Calculations on WPd2 (Immm) with HSEsol yield an average volume per atom of 14 Å³/atom.
With GGA-PBEsol, we obtain for Pd₄InGaAl₄ (C2/m) (external pressure of 9 GPa) a DOS near EF (about ±0.2 eV) of 0.243 states/eV per atom.
Calculations on Pb₄Bi₂O (I4/mmm) with GGA-PBEsol yield a ΔHf of -0.2 eV atom⁻¹.
Calculations on Hf₂Mn₃Ga (R3̄m) with r2SCAN meta-GGA yield a lattice parameter a of 4.878 Å, a c of 12.50 Å, a ρ of 11.44 g cm⁻³, an avg. NN distance rNN of 2.590 Å, a shortest bond length from Hf to its first coordination sphere of 2.856 Å and a distance from Hf to its farthest first-shell neighbor of 3.059 Å.
Calculations on Al₄SnSiS₂ (I4̄) with PET-OMat-S (machine-learned potential) (remark: without LO-TO splitting) yield a top zone-centre optical mode of 416 cm⁻¹.
With vdW-DF-cx, we obtain for SrLaAg₂Ge₂ (P3̄m1) (remark: doubtful: it relaxed to a cell whose proportions differ from the given one's by over 8%) a DOS near EF (about ±0.2 eV) of 0.606 states/eV per atom.
Calculations on Pb₂TiNbO₆ (P4/mmm) with PBEsol+DMFT yield a computed electronic band gap of 0.0 eV.
Calculations on MgCd2S3 (P3m1) with GLLB-SC yield a me* of 0.22 mₑ.
Calculations on calcium metavanadate (CaV₂O₆) (C2/m) with HSE06 hybrid DFT yield a ΔHf of -2.7 eV atom⁻¹. As measured, it has a formation enthalpy of -2329 kJ/mol (298 K, Kubaschewski's thermochemical tables).
Calculations on PdRhIn₂ (Fm3̄m) with DFT-LDA yield a ΔHf of -0.5 eV atom⁻¹.
With SG4, we obtain for TiIrCoGe (I4̄m2) (uniaxial strain ∥ [001]: +2%) a minimum optical phonon frequency ω_min at the Γ point (imaginary modes negative) of 121.5 cm⁻¹.
With r²SCAN+D3(BJ), we obtain for BiSb₃S₄Br₄ (P1) an average volume per atom of 27 Å³/atom.
Calculations on zinc-blende aluminum nitride (uniaxial strain ∥ [111]: +1.5%) with GW (G₀W₀@HSE06) yield a computed lowest direct bandgap of 6.321 eV. As measured, AlN (F-43m) has a smallest direct gap of 5.93 eV (film, spectroscopic ellipsometry).
Calculations on Ga₂Al₂As₂PSb (P2) with GFN1-xTB (tight binding) yield an incompressibility of 64 GPa.
With GGA-PBEsol, we obtain for HgZnSeS (Cc) (uniaxial strain ∥ [010]: -2.4%) a strain energy Es of 2.725 meV atom⁻¹ and a tension-positive uniaxial stress of -1.524 GPa.
With GGA-PBEsol, we obtain for Ba2HoSbO6 (Fm-3m) (remark: not the ground state; without LO-TO splitting) a top zone-centre optical mode of 745 cm⁻¹.